According to DFT (r2SCAN), Rb2PtI6 (Fm-3m) (-1.5% biaxial strain in the (001) plane) (remark: without LO-TO splitting) has a maximum zone-center phonon frequency (no LO-TO splitting) of 179 cm-1.
At the DFT (r2SCAN) level, beta′-AuZn ((001) biaxial strain, ε = -3.6%) (remark: without LO-TO splitting) shows a maximum zone-center phonon frequency (no LO-TO splitting) of 149 cm-1.
At the SevenNet-l3i5 (machine-learned potential) level, orthorhombic TaNbC2 (No. 51) (remark: without LO-TO splitting) shows a maximum zone-center phonon frequency (no LO-TO splitting) of 737 cm-1.
At the SevenNet-l3i5 (machine-learned potential) level, cubic potassium tantalum oxide (No. 221) ((001) biaxial strain, ε_∥ = +2%, ε_⊥ = 0) (remark: without LO-TO splitting) shows a maximum zone-center phonon frequency (no LO-TO splitting) of 495 cm-1. Experimentally, unstrained KTaO3 (cubic perovskite, Pm-3m) has a highest zone-centre phonon of 838 cm⁻¹ (295 K, infrared reflectance).
According to DFT-PBEsol, rhombohedral SiGe (No. 160) ((0001) biaxial strain, ε = +1%) (remark: without LO-TO splitting) has a maximum zone-center phonon frequency (no LO-TO splitting) of 450 cm-1. Measurements on Si0.5Ge0.5 (diamond-type random alloy, Fd-3m) find a highest zone-centre phonon of 490 cm⁻¹ (film, 300 K, Raman scattering).
According to SevenNet-l3i5 (machine-learned potential), tetragonal Nb2WCN2 (No. 107) (remark: without LO-TO splitting) has a maximum zone-center phonon frequency (no LO-TO splitting) of 758 cm-1.
According to revPBE, rock-salt LaAs (Fm-3m) (remark: without LO-TO splitting) has a maximum zone-center phonon frequency (no LO-TO splitting) of 119 cm-1.
At the DFT-PBEsol level, TlBiCl4 (Cmmm) (remark: without LO-TO splitting) shows a maximum zone-center phonon frequency (no LO-TO splitting) of 254 cm-1.